First-principles data

| crystal | symmetry | case | functional | remark | result | observed |
|---|---|---|---|---|---|---|
| LaCN2Cl | P21/m | - | r²SCAN | - | lattice constant a 5.338 Å; lattice constant b 4.035 Å; lattice constant c 7.588 Å; density 4.429 g/cm³; mean distance to the nearest neighbour 1.855 Å; β of the conventional cell 100.4 ° | a = 5.33, b = 4.03, c = 7.545 Å (single crystal, 293 K, single-crystal X-ray diffraction, on the paper's own axes) |
| W3Mo5 | Fmmm | - | HSE | - | calculated band gap 0.00 eV | - |
| potassium lithium oxide K3LiO2 | Ibam | - | HSE | - | calculated band gap 3.16 eV | - |
| CsMgSbBr6 | P312 | - | GGA-PBEsol | - | volume 38.7 Å³/atom | - |
| thallium(I) hexafluoroarsenate | R-3m | - | r²SCAN | - | static dielectric constant 8.6 | - |
| titanium gallium nitride Ti2GaN | R-3m | at p = 20 GPa | r²SCAN | - | lattice constant a 2.897 Å; lattice constant c 19.38 Å; density 6.349 g/cm³; mean distance to the nearest neighbour 2.190 Å; shortest distance from Ga to its first shell of neighbours 2.668 Å; longest distance from Ga to its first shell of neighbours 2.897 Å | Ti2GaN (hexagonal, P63/mmc) at ambient pressure: density = 5.73 g/cm³ (from lattice parameters) |
| Sr2Mn2OTe2F2 | I4/mmm | -1.5% [110] uniaxial strain | GGA-PBEsol | - | lowest optical phonon at the zone centre (negative if imaginary) 64.17 cm⁻¹ | - |
| tetragonal SrTiO3 | I4/mcm | +2% uniaxial strain along [100] | GGA-PBEsol | without LO-TO splitting | highest zone-center phonon frequency 813 cm-1 | unstrained SrTiO3 (cubic perovskite, Pm-3m): highest zone-centre phonon = 544 cm⁻¹ (single crystal, 300 K, infrared ellipsometry) |
| AgBS2 | Cc | at p = 4 GPa | r²SCAN | - | lowest optical phonon at the zone centre (negative if imaginary) 52.08 cm⁻¹; mean electronic relative permittivity 6.729; long-wavelength refractive index (mean over directions) 2.594 | - |
| MoSiC2 | R3m | - | LAK | doubtful: it includes the strain energy of another functional's geometry | formation energy 0.27 eV/atom | - |
| barium strontium vanadium oxide BaSrV2O7 | C2 | - | GGA-PBEsol | - | formation energy -2.82 eV/atom | - |
| Hf-Ir-Ga compound HfIr2Ga | I4/mmm | - | r²SCAN | - | density of states within about 0.2 eV of the Fermi level 0.206 states/eV per atom; mean Fermi velocity 9.364 10⁵ m/s; Drude plasma energy (mean over directions) 5.614 eV; Drude plasma energy (in the basal plane) 2.375 eV; Drude plasma energy (along c) 9.126 eV; resistivity times mean free path, ρλ (mean over directions) 15.22 10⁻¹⁶ Ω m² | - |